Calculated properties

Compound, Space group, Case, Theory, Remark, Result, experiment
GeC (germanium carbide), P6_3/mmc, "two-dimensional structure, layer number N = 1", rev-vdW-DF2, -, mean nearest-neighbour (NN) spacing 1.861 angstrom; distance between the outermost atomic planes 0.000 angstrom; unit-cell parameter a 3.224 angstrom, -
Ge2SbGaTe5, P3m1, "neutral antimony-site vacancy (VSb), 36 atoms per supercell, pure elements as reference", LDA, -, E_form 0.96 eV, -
SnGeSSe, R3m, "(11-20)-oriented surface, 8.0 Å thick", HSE06@PBE, -, electron affinity χ 3.70 eV, -
moncheite (platinum ditelluride), -, "(10-10)-oriented surface, 10.5 Å thick", r2SCAN+SOC, -, workfunction 4.92 eV, "PtTe2 (1T, P-3m1): work function = 4.65 eV (single crystal, (001) face, ultraviolet photoelectron spectroscopy)"
lead germanide PbGe7, P3m1, "neutral germanium-site vacancy (VGe) (site 3 of 7), supercell of 32 atoms", GGA-PBEsol, doubtful, "near-Fermi-level density of states (DOS, window half-width ≈ 0.4 eV) 0.234 states/eV per atom", -
AlBAs2, R3m, "Si substituting for B, 1 in 7", PBE+D3, -, substitutional energy -0.24 eV, -
TiMoCo intermetallic, Ima2, "(0 1 0)-oriented surface, 11.7 Å thick", r²SCAN, -, "near-Fermi-level density of states (DOS, window half-width ≈ 0.2 eV) 1.100 states/eV per atom", -
barium lanthanum tantalum oxide Ba2LaTaO6, C2/m, "(0 1 0)-oriented surface, 12.3 Å thick", GGA-PBEsol, doubtful: it includes the strain energy of another functional's geometry, specific surface energy 1.16 J/m2, -